According to PBE+D3(BJ), Na6 O5 S1 (P3) (remark: doubtful: it includes the strain energy of another functional's geometry) has an enthalpy of mixing ΔH_mix from the P-62m end members NaO and NaS of 3.271 meV per atom.

At the PBEsol level, ordered PbTe₀.₂₅Se₀.₇₅ (Pm-3m) shows a lattice parameter a of 6.200 Å.

According to vdW-DF-cx, a two-dimensional crystal of Bi1 In2 Sb1 (P4mm) (2 layers) (remark: doubtful) has a work function Φ of 4.07 eV.

According to PBEsol, fcc Co (001) (12.2 Å film) has a nearest-neighbor distance averaged over all atoms of 2.431 Å, a z_max − z_min of the slab's atomic positions of 10.32 Å and a shortest interatomic distance of 2.414 Å.

At the WC level, a film, in (110) orientation, of Co1 Si1 (about 10 Å thick) shows a net magnetization of 0.20 μB/atom.

According to PBE+D3(BJ), the neutral point defect V_Se in 1T-PtSe₂ (P-3m1) (under -2% of biaxial strain in the (0001) plane, 27-atom cell) has a mean outward displacement of first-shell atoms from the defect site of -0.005 Å and a maximum displacement of a host atom from its unrelaxed position of 0.086 Å.

At the SevenNet-l3i5 (machine-learned potential) level, the neutral point defect V_In in Al1 In1 O3 (R32) (40-atom cell, from the pure elements) shows a formation energy of 6.68 eV.

According to PBE, Al4 As1 P2 Sb1 (010) (Cm) (4.1 Å film) has a nearest-neighbor distance averaged over all atoms of 2.370 Å, a z_max − z_min of the slab's atomic positions of 3.221 Å and a shortest interatomic distance of 2.306 Å.

According to r²SCAN, the point defect B_C in C1 Fe3 (Pnma) (12.5% B) has a DOS near E_F (about ±0.4 eV) of 0.566 states/eV per atom, a degree of spin polarisation around E_F of -40.52 %, a total spin moment per cell of 56.12 Bohr magnetons and a largest on-site spin moment of 2.561 Bohr magnetons.

At the PBE level, As1 Ta1 (100) (I4₁md) (5.2 Å film) shows a surface energy per unit area of 2.28 J/m2.

At the PBEsol level, GaAl3As2P2 (Pm) shows a calculated density of 3.485 g/cm3, a nearest-neighbor distance averaged over all atoms of 2.390 Å, a lattice parameter a of 6.815 Å, a unit-cell edge length b of 3.940 Å, a lattice constant c of 6.818 Å and an angle between the a and c axes of the conventional cell of 109.4 degrees.

According to HSE06@PBE, the (111) surface of diamond cubic Si (Fd-3m) (6.3 Å film, hydrogen-capped) has an electron affinity χ of 3.20 eV.

At the PBE level, Ge1 O8 Si1 Sn2 (C2) shows a calculated largest spacing between adjacent energy levels near the Fermi level of 1.574 eV and a calculated energy gap between occupied and unoccupied states of 1.574 eV.

At the PBEsol level, Nb1 W2 (100) (Fmmm) (4.8 Å film) shows a work function Φ of 3.51 eV.

According to LDA, ordered Mg₀.₈Zn₀.₂O (Immm) has a total (electronic + ionic) dielectric constant of 11.3.

Experimentally, GaTe0.5Se0.5 (alloy, monoclinic, C2/m) has a band gap of 1.8 eV (nanostructure, photoluminescence). At the GLLB-SC level, a sheet of Ga2TeSe (P3m1) (2 layers) shows a calculated direct band gap of 1.865 eV.